Calculated properties

Ca6SnSiO2 (space group P4/mmm), P4/mmm order with 67% unlike pairs
functional: HSE06
atomic volume: 21.7 Å3/atom

orthorhombic MnZr3O (space group Cmcm)
functional: TM
DOS within ~0.2 eV of EF: 0.651 states/eV per atom

triclinic Au5ScS4 (space group P-1)
functional: PET-MAD-S 1.6 (machine-learned potential)
atomic volume: 21.1 Å3/atom

monoclinic In2HgTe2 (space group P21/m)
functional: HSE06
DOS within ~0.2 eV of EF: 0.295 states/eV per atom

orthorhombic Cs2SiAsP (space group Ima2)
functional: HSE06
atomic volume: 35.1 Å3/atom

Cr7S8 (space group C2/m), on the lattice of Cr7Se8
functional: HSE06
largest local magnetic moment (spin contribution): 3.702 Bohr magnetons

monoclinic C2H12F6N2Si (methylammonium hexafluorosilicate) (space group C2/c)
functional: HSE06+D3(BJ)
remark: without LO-TO splitting
highest phonon wavenumber at q = 0 (without LO–TO splitting): 3434 cm⁻¹

Sc2Mn4SiGeC2 (space group Amm2), +6.75% shear strain between [100] and [001]
functional: LDA
calculated bandgap energy: 0.00 eV

CoSb2-type iridium pernitride, +1% uniaxial strain along [010], other dimensions held
functional: MS1
conduction-band effective mass: 1.47 m0

orthorhombic VCr5 (space group Cmmm)
functional: PBEsol
unit cell dimension a: 4.010 Å
lattice parameter b: 12.02 Å
lattice parameter c: 2.835 Å
density: 7.555 g cm⁻³
average nearest-neighbor distance: 2.435 Å

monoclinic Au3Ag6In2 (space group C2/m)
functional: MACE-MPA-0 (machine-learned potential)
formation energy per atom: -0.10 eV atom⁻¹

TiPtGa (space group P63/mmc)
functional: MS-B86bl
DOS within ~0.2 eV of EF: 0.572 states/eV per atom

tetragonal SbSeO (space group I4/mmm)
functional: MACE-MPA-0 (machine-learned potential)
remark: without LO-TO splitting
highest phonon wavenumber at q = 0 (without LO–TO splitting): 340 cm⁻¹

FeO2Br (space group C2/m), on the lattice of FeO2I
functional: PBEsol
magnetization M: 0.00 μB per atom

Ru11Si5 (space group Pm-3m), on the lattice of Fe11Si5
functional: MS-PBEl
calculated bandgap energy: 0.00 eV

tetragonal CeRu2As2 (space group I4/mmm), +2% biaxial strain in the (001) plane
functional: PBEsol
degree of spin polarisation around EF: 56.03 %
largest local magnetic moment (spin contribution): 0.376 Bohr magnetons
strain energy per atom: 12.10 meV per atom
⟨σ∥⟩ (tension positive): 5.550 GPa

tetragonal Mn4Co5 (space group I4/mmm)
functional: PBEsol
remark: without LO-TO splitting
highest phonon wavenumber at q = 0 (without LO–TO splitting): 298 cm⁻¹

MnIrCoAl (space group F-43m)
functional: HSE06
magnetization M: 1.26 μB per atom

trigonal Ga7AlSe8 (space group P3m1)
functional: HSE06+D3(BJ)
calculated bandgap energy: 1.60 eV

trigonal NbTi2O6 (space group P312)
functional: r2SCAN
density: 4.896 g cm⁻³
⟨dNN⟩ (Nb site, 6-fold coordination): 2.004 Å

trigonal InAlPAs (space group P3m1)
functional: HSE06
calculated bandgap energy: 1.60 eV

trigonal VMo2TaSe8 (space group P3m1), +0.75% uniaxial strain along [11-20]
functional: mBEEF
DOS within ~0.4 eV of EF: 0.177 states/eV per atom
degree of spin polarisation around EF: 5.39 %
largest local magnetic moment (spin contribution): 1.328 Bohr magnetons

monoclinic Na2AlNiO4 (space group P2/m), at 2 GPa
functional: r2SCAN
remark: not the ground state
atomic volume: 9.4 Å3/atom

orthorhombic CoCu4Al7 (space group Cmm2)
functional: EAM (force field)
remark: without LO-TO splitting
highest phonon wavenumber at q = 0 (without LO–TO splitting): 317 cm⁻¹

Ba2ScTaO6 (space group P4/mmm)
functional: PBE0
calculated bandgap energy: 3.11 eV
observed: Ba2ScTaO6 (Fm-3m): band gap = 4.66 eV (powder, diffuse reflectance)

orthorhombic LuTeF (space group Cmcm)
functional: r2SCAN+D3(BJ)
atomic volume: 23.1 Å3/atom

orthorhombic Li2Ga2Se3S (space group Fmm2)
functional: PBEsol
formation energy per atom: -0.81 eV atom⁻¹

hexagonal Te2Se (space group P63mc), +3% uniaxial strain along [0001]
functional: r2SCAN+D3(BJ)
atomic volume: 31.0 Å3/atom

orthorhombic Hf4Mn (space group Ibam), +1% biaxial strain in the (001) plane, other dimensions held
functional: PBEsol
remark: doubtful
DOS within ~0.2 eV of EF: 1.190 states/eV per atom
largest local magnetic moment (spin contribution): 0.769 Bohr magnetons

tetragonal TaW6Ru (space group P4/mmm)
functional: HSE06
second-order elastic constant C33: 500.8 GPa
second-order elastic constant C44: 138.4 GPa
Poisson's ratio (Voigt–Reuss–Hill average): 0.306
aggregate compressional wave velocity VP: 5.237 km/s
vt (polycrystal): 2.768 km/s
θD from elastic constants: 367.4 K

SnSe (space group Pm-3m)
functional: RPA@r2SCAN
formation energy per atom: -0.18 eV atom⁻¹
observed: SnSe (SOL-B): formation enthalpy = -22.6 kcal/mol, or -0.49 eV/atom (298 K)

rhombohedral Ge3Si4C3 (space group R3m)
functional: PET-OMat-S (machine-learned potential)
atomic volume: 15.2 Å3/atom